DFT results

1. Pb₄Cs₄I₃Cl₉ [Pm, #6], +3% biaxial strain in the (100) plane: HSE06 electron effective mass 0.83 mₑ
2. Ru₂Mg₂O₇ [Fd3̄m, #227]: SevenNet-0 (machine-learned potential) V/N 11.3 Å3/atom
3. C8H10N2O6 [P1], -1.2% uniaxial strain along [100]: M11 computed E_g 9.77 eV
4. PdCo₂Ta [Pmmn, #59]: PBEsol E_f -0.22 eV per atom
5. CdSnSSe [Pm, #6]: rev-vdW-DF2 density of states within about 0.2 eV of the Fermi energy 0.089 states/eV per atom
6. PbTe₂ [I4/mcm, #140]: r²SCAN-L computed E_g 0.00 eV
7. Al₃Ni₅ [P3m1, #156]: EAM (force field) (remark: doubtful: it relaxed to a cell whose proportions differ from the given one's by over 8%) V/N 12.7 Å3/atom
8. MgAu₃Mn [P2₁/m, #11]: r2SCAN ⟨d_NN⟩ (Mg site, 12-fold coordination) 2.920 Å
9. Sc₂Ba₂O₅ [Pbam, #55], at 4 GPa: HSE06 d_max from Ba to its first coordination shell 2.927 Å, volume change -3.417 %
10. PbO2 [I41/amd]: WC V/N 17.0 Å3/atom [lab value: PbO2 (P42/mnm): volume 13.88 Å³/atom (diffraction)]
11. C₂H₆N₁₀S₂ [P1̄, #2], at 3 GPa: r²SCAN+D3(BJ) frequency of the lowest Γ-point optical mode (negative values denote imaginary frequencies) 107.4 1/cm
12. Nb₂CdO₆ [C2/m, #12], -2.4% biaxial strain in the (001) plane: r2SCAN 50th-percentile optical transition energy 7.862 eV, E(ε) − E(0) 11.76 meV per atom, avg. in-plane stress (+ = tension) -5.626 GPa
13. SrCuTeO6 [P-31c], +2.4% biaxial strain in the (0001) plane: PBEsol+DMFT computed E_g 0.00 eV
14. ZnCdMgSe₂S [P2₁, #4]: PBEsol V/N 24.3 Å3/atom
15. Ge₆H₁₆O₄P₂ [P1̄, #2]: rVV10 V/N 13.3 Å3/atom
16. FeKP [P4/nmm, #129], at 1.5 GPa: HSE06 density of states within about 0.2 eV of the Fermi energy 0.244 states/eV per atom
17. In6N5As [P31m], -1.6% uniaxial strain along [11-20]: BEEF-vdW E(ε) − E(0) 1.741 meV per atom, σ (uniaxial, tension positive) -1.879 GPa
18. Ir₄Cr [I4/m, #87]: MACE-MPA-0 (machine-learned potential) G_VRH 206.3 GPa, Young's modulus E in the Hill approximation 520.1 GPa, C11 616.9 GPa, C12 220.9 GPa, C13 252.7 GPa, C33 572.1 GPa
19. ZrPb₂O₆ [P3̄m1, #164]: r2SCAN directionally averaged hole effective mass (harmonic mean) 2.111 mₑ
20. GaB3N2P2, sheet, -2% uniaxial strain in its plane, at right angles to a shortest lattice vector: GW (G₀W₀@r²SCAN) (remark: doubtful: the cell may not be fully relaxed) computed lowest direct band-gap energy E_dir 3.814 eV
21. BeLiNaGeSe₄ [I4̄, #82], -1% uniaxial strain along [001]: PET-MAD-S 1.6 (machine-learned potential) V/N 23.1 Å3/atom
22. Hg₂Pb₂STe₃ [P3m1, #156], on the lattice of Cd2Hg2STe3: BLYP (remark: doubtful: the gap is so narrow that the bands may be crossed or inverted) computed E_g 0.09 eV
23. Hf2Pd3Ag [P4mm]: HSE06 (remark: doubtful: it includes the strain energy of another functional's geometry) E_f -0.80 eV per atom
24. IrMn₄Ta₅ [P4/mmm, #123]: MACE-MPA-0 (machine-learned potential) frequency of the lowest Γ-point optical mode (negative values denote imaginary frequencies) 46.85 1/cm